Simulation summary

Crystal & Space group & Case & Functional & Remark & Magnetization M [μ_B/atom] & expt. \\
\hline
MnFePtNi & Pmmm & +1.5% biaxial strain in the (001) plane & r²SCAN & - & 0.00 & - \\
BaLa₂MnS₅ & #140 & moments aligned ferromagnetically & HSE & - & 0.56 & - \\
CuCr₂SnO₆ & #146 & - & GGA-PBEsol & - & 0.50 & - \\
Cu2MnSn & Fm-3m & spins up-up-down-down & r²SCAN & - & 0.00 & Cu2MnSn (Fm-3m): saturation moment per atom 1.028 μB (saturation magnetisation) \\
Mg₅MnPt₆ & #71 & - & v2-sregTM & not the ground state & 0.37 & - \\
stannite CuMn₂InSe₄ & - & +1% strain along the [110] axis, no transverse cell relaxation & r²SCAN & - & 0.00 & - \\
CuInCr4Se8 & F-43m & spins tetrahedral & DFT-LDA & - & 0.00 & - \\
Rb3Ni2F9 & P63/mmc & - & PBE+U & - & 0.43 & - \\
SrCuTeO₆ & #149 & - & BEEF-vdW & - & 0.11 & - \\
IrCo₆Pt & #187 & - & DFT-LDA & - & 1.17 & - \\
MnPt₂Al & #65 & biaxially strained by +3% in the (010) plane & GGA-PBEsol & not the ground state & 1.06 & - \\
Fe2NiB & I-4 & - & GGA-PBEsol & - & 0.96 & - \\